crystal & space group & functional & mean atomic volume [Å³ per atom] & experiment \\
\hline
Pb$_3$S$_2$Se & I4/mmm & DFT (PBE) & 28.0 & - \\
zinc-blende AlP & F-43m & GFN1-xTB (tight binding) & 21.5 & - \\
ScAgS$_2$ & R3m & DFT (PBEsol) & 20.1 & - \\
Al2CO & Ima2 & DFT (PBE) & 11.6 & - \\
ordered Cd$_{0.5}$Zn$_{0.5}$O & P3m1 & MACE-MPA-0 (machine-learned potential) & 14.6 & - \\
Cs$_2$SiF$_6$ & Fm$\bar{3}$m & DFT-LDA & 17.5 & volume = 19.52 Å³/atom (diffraction) \\
W$_2$S$_5$O & I4/mmm & DFT-LDA & 22.1 & - \\
BiSb$_3$Se$_6$ & Cm & r²SCAN+D3(BJ) & 27.6 & - \\
CoCuSi2 & Pmc21 & DFT (PBEsol) & 12.2 & - \\
vacancy-ordered double perovskite Cs$_2$SnCl$_6$ & - & MACE-MPA-0 (machine-learned potential) & 34.6 & volume = 30.97 Å³/atom (diffraction) \\
K2LaScNb4O12 & I4/mmm & SevenNet-0 (machine-learned potential) & 13.3 & - \\
InGaS3 & R3c & DFT (PBEsol) & 19.9 & - \\
SnHfO3 & R-3 & rev-vdW-DF2 & 17.2 & - \\
TiVO$_4$ & P2$_1$/m & DFT (PBE) & 16.4 & - \\
LiSn & P2/m & DFT (PBE) & 20.8 & volume = 20.53 Å³/atom (diffraction) \\
chalcopyrite LiInTe$_2$ & - & DFT (PBE) & 33.9 & - \\